Compound  Space group  Case  experiment  Theory  Result
Ti3Mo3B4  Amm2  (102) slab  -  r²SCAN  surface energy 3.31 J/m2
Ta3GaN  Cmcm  -  -  r²SCAN  bulk modulus 247 GPa
MnWO4  P2/c  -  bulk modulus 131 GPa (single crystal, high-pressure single-crystal diffraction of Macavei and Schulz)  r2SCAN+U+rVV10  bulk modulus 145 GPa
Gd5Pt3  P63/mcm  -  -  r²SCAN  density 11.46 g/cm³; energy above competing phases 38 meV/atom; cohesive energy 5.62 eV/atom; states at Fermi level 0.78 per eV per atom